Simulation summary

Calculations on tetragonal ReZnSr2O6 [I4/m, No. 87] with r2SCAN yield a volume of 12 Å3/atom. In the lab, ReZnSr2O6 (I4/m) shows a volume of 12.46 Å³/atom (diffraction). With HSE06+D3, we obtain for orthorhombic As4S3 (tetraarsenic trisulfide) [Pnma, No. 62] a volume of 24 Å3/atom. In experiments on it, the volume is 26.08 Å³/atom (diffraction). Calculations on Cu2Sb-type manganese aluminum germanide with r2SCAN yield a volume of 15 Å3/atom. Experimentally, it has a volume of 15.15 Å³/atom (diffraction). Calculations on NaTeF5 [Pnma] with r2SCAN+rVV10 yield a volume of 15 Å3/atom. In experiments on it, the volume is 15.44 Å³/atom (diffraction). With r2SCAN, we obtain for tetragonal GaCuGeS4 [I-4, No. 82] a volume of 20 Å3/atom. Calculations on A-site-ordered perovskite YCu3Mn4O12 [Im-3] with r2SCAN+U yield a volume of 10 Å3/atom. In experiments on it, the volume is 9.54 Å³/atom (diffraction). Calculations on Ta9O21(PO4) [I-4] with r2SCAN yield a volume of 13 Å3/atom. With r2SCAN, we obtain for Na2Sn(BO3)2 [R-3] a volume of 11 Å3/atom. With r2SCAN, we obtain for LiIr2Si [Fm-3m] a volume of 12 Å3/atom. Calculations on triclinic V4La11O26 [P-1, No. 2] with r2SCAN yield a volume of 16 Å3/atom. Calculations on trigonal AlFeMn [P-3m1, No. 164] (NSP calculation) with r2SCAN yield a volume of 11 Å3/atom. Calculations on cubic AlCo3 [Fm-3m, No. 225] with r2SCAN yield a volume of 11 Å3/atom.